Task: estimate the PBE result for Pt2NiCuAl5 [P3m1] (at 1.5 GPa).
Answer: volume 17 Å³ per atom

Q: What does PBEsol give for Cr2O2Se [I41md] (at 4.5 GPa)?
A: The electronic DOS in a window of about ±0.2 eV centered on the Fermi energy is 0.470 states/eV per atom, the spin polarization near the Fermi level is 11.08 % and the maximum site-projected spin moment is 2.002 μ_B.

Task: estimate the PBEsol result for LiVF3 [P63/mmc] (remark: not the ground state).
Answer: mass per unit volume 2.361 g/cc, mean nearest-neighbour distance 1.851 Å, a-axis lattice constant 5.674 Å, cell length c 5.795 Å and V-site bond length averaged over the 6 nearest neighbours 2.070 Å

Q: What does PBE give for Zn2SSe [P-4m2] (+2.4% uniaxial strain along [001])?
A: The static k value is 10.

Q: What does TPSS give for LiTaO3 [Pnma]?
A: The calculated energy band gap is 2.8 eV.
When LiTaO3 (R3c) is measured, the band gap is 4.8 eV (powder, UV-vis diffuse reflectance).

Q: What does PBEsol give for CuGaSTe [R3m] (+2% uniaxial strain along [0001], other dimensions held) (remark: without LO-TO splitting)?
A: The top zone-centre optical mode is 359 cm⁻¹.

Q: What does PBEsol give for Zn4Se3Te [P3m1]?
A: The volume is 24 Å³ per atom.

Task: estimate the PBE+D3(BJ) result for CdI2-type HfSe2.
Answer: a-axis lattice constant 3.713 Å, cell length c 6.081 Å, mass per unit volume 7.694 g/cc, mean nearest-neighbour distance 2.666 Å and min. NN distance for Hf 2.666 Å
Experimentally, HfSe2 (P-3m1) has a = 3.748 Å (CdI2 type) and a density of 7.46 g/cm³.